{"formula": "ZnCaO2", "sg": "P-4m2, tetragonal", "xc": "optB88-vdW", "V/N [Å³/atom]": 13.3}
{"formula": "WVCN", "sg": "R3m, rhombohedral", "case": "[0001] axis strained uniaxially by +1%", "xc": "DFT (r2SCAN)", "V/N [Å³/atom]": 9.9}
{"formula": "ZnGePAs", "sg": "R3m, rhombohedral", "case": "biaxially strained by -1% in the (0001) plane", "xc": "PET-OMAD-S (machine-learned potential)", "energy difference ΔE with respect to the unstrained lattice [meV atom⁻¹]": 1.842, "average in-plane normal stress (+ tensile, − compressive) [GPa]": -1.409}
{"formula": "GeSc2Se2Te2", "sg": "I-4m2, tetragonal", "case": "under 1 GPa", "xc": "DFT (PBEsol)", "relative volume change [%]": -1.632}
{"formula": "Ga5P2Bi3", "sg": "Imm2, orthorhombic", "case": "-4.5% (100) biaxial strain, out-of-plane dimension fixed", "xc": "DFT (PBE)", "energy difference ΔE with respect to the unstrained lattice [meV atom⁻¹]": 44.12, "average in-plane normal stress (+ tensile, − compressive) [GPa]": -6.001}
{"formula": "GaPbGeH", "sg": "P3m1, trigonal", "xc": "DFT (PBE)", "calculated energy band gap [eV]": 0.00}
{"formula": "RbAu", "sg": "Pm-3m", "experiment": "volume 34.41 Å³/atom (293 K, diffraction)", "xc": "MACE-MPA-0 (machine-learned potential)", "V/N [Å³/atom]": 36.5}
{"formula": "layered alpha-AlLiO2", "case": "+1% (0001) biaxial strain, out-of-plane dimension fixed", "xc": "WC", "min. optical phonon freq. at Γ (imag. as negative) [cm⁻¹]": 244.2}
{"formula": "TiZrMn2O6", "sg": "R3, rhombohedral", "xc": "SevenNet-l3i5 (machine-learned potential)", "elastic modulus C44 [GPa]": 40.07, "ν_VRH": 0.349, "longitudinal wave velocity of the polycrystalline aggregate [km s⁻¹]": 6.686, "transverse wave speed c_T in a polycrystalline solid [km s⁻¹]": 3.222, "θ_D from elastic constants [K]": 471.3}
{"formula": "Zn2SeO", "sg": "P3m1, trigonal", "xc": "DFT (r2SCAN)", "V/N [Å³/atom]": 16.9}
{"formula": "SnSi5", "sg": "I-4m2, tetragonal", "xc": "DFT (PBEsol)", "V/N [Å³/atom]": 22.1}
{"formula": "PtSe2", "case": "nanosheet, with the lattice vectors of PtS2", "xc": "DFT (PBEsol)", "VBM depth below vacuum [eV]": 5.28}
{"formula": "Zn3Cd2MgSe6", "sg": "P31m, trigonal", "case": "[1-100] axis strained uniaxially by +1.2%", "xc": "DFT (PBEsol)", "conduction-band effective mass [m0]": 0.10}
{"formula": "MgSiN2", "sg": "R3m", "case": "-1.5% biaxial strain in the (0001) plane", "xc": "AM05", "remark": "doubtful", "conduction-band effective mass [m0]": 0.27}
{"formula": "cubic CdS", "sg": "F-43m, cubic", "experiment": "volume 24.81 Å³/atom (diffraction)", "xc": "DFT (LDA)", "V/N [Å³/atom]": 24.0}
{"formula": "Li2ClI", "sg": "R-3m, rhombohedral", "case": "biaxially strained by -1.2% in the (10-10) plane", "xc": "DFT (PBE)", "V/N [Å³/atom]": 22.0}
{"formula": "CuAu-ordered Ga2SbAs", "sg": "P-4m2", "case": "-0.5% biaxial strain in the (001) plane", "xc": "DFT (PBE)", "energy difference ΔE with respect to the unstrained lattice [meV atom⁻¹]": 0.454, "average in-plane normal stress (+ tensile, − compressive) [GPa]": -0.456}
{"formula": "SbTaO4", "sg": "Cmmm, orthorhombic", "xc": "DFT (PBEsol)", "hole effective mass m_h* harmonically averaged over directions [m0]": 1.477}
{"formula": "Ga4PAs2Sb", "sg": "P3m1, trigonal", "xc": "DFT (r2SCAN)", "min. optical phonon freq. at Γ (imag. as negative) [cm⁻¹]": 39.71}
{"formula": "NbTaN2", "sg": "P321, trigonal", "xc": "DFT (PBEsol)", "unit-cell parameter a [Å]": 5.183, "lattice constant c [Å]": 5.786, "volumetric mass density [g/cm3]": 11.17, "mean nearest-neighbour (NN) spacing [Å]": 2.074}
{"formula": "NbV3C4", "sg": "Cmmm, orthorhombic", "xc": "PET-OMat-S (machine-learned potential)", "polycrystalline shear modulus in the Voigt-Reuss-Hill approximation [GPa]": 187.5, "E_VRH [GPa]": 456.9, "ν_VRH": 0.219, "longitudinal wave velocity of the polycrystalline aggregate [km s⁻¹]": 9.082, "transverse wave speed c_T in a polycrystalline solid [km s⁻¹]": 5.449, "θ_D from elastic constants [K]": 842.7}
{"formula": "Ni2FeMn", "sg": "I-4m2, tetragonal", "xc": "DFT (PBEsol)", "remark": "not the ground state", "V/N [Å³/atom]": 10.3}
{"formula": "Ga6Sb5As", "sg": "P3m1, trigonal", "xc": "PBE+D3(BJ)", "remark": "doubtful: it includes the strain energy of another functional's geometry", "E_form [eV/atom]": -0.13}
{"formula": "TiTaGe2", "sg": "R-3m", "xc": "MACE-MPA-0 (machine-learned potential)", "V/N [Å³/atom]": 17.3}
{"formula": "CdBe3S3Se", "sg": "R3m, rhombohedral", "xc": "DFT (r2SCAN)", "E_form [eV/atom]": -0.94}
{"formula": "3R-MoSSe", "xc": "GLLB-SC", "hole effective mass m_h* harmonically averaged over directions [m0]": 0.751}
{"formula": "double perovskite WCuSr2O6", "xc": "rSCAN", "net magnetic moment μ [μB per atom]": 0.10}
{"formula": "In5P2As3", "sg": "R3m, rhombohedral", "case": "biaxially strained by +0.75% in the (11-20) plane", "xc": "PET-OMAD-S (machine-learned potential)", "energy difference ΔE with respect to the unstrained lattice [meV atom⁻¹]": 1.016, "average in-plane normal stress (+ tensile, − compressive) [GPa]": 0.806}
{"formula": "Ni2PdCo2", "sg": "R-3m, rhombohedral", "case": "under 20 GPa", "xc": "EAM (force field)", "V/N [Å³/atom]": 10.9}
{"formula": "AlGaInAs3", "sg": "P3m1, trigonal", "xc": "AM05", "E_form [eV/atom]": -0.31}
{"formula": "MoNbCSi", "sg": "R3m, rhombohedral", "case": "biaxially strained by -1.2% in the (11-20) plane", "xc": "DFT (LDA)", "density of states within about 0.2 eV of the Fermi energy [states/eV per atom]": 0.832, "mean Fermi speed [10⁵ m/s]": 3.510}
{"formula": "PbBi", "sg": "P4/mmm", "xc": "LAK", "calculated energy band gap [eV]": 0.00}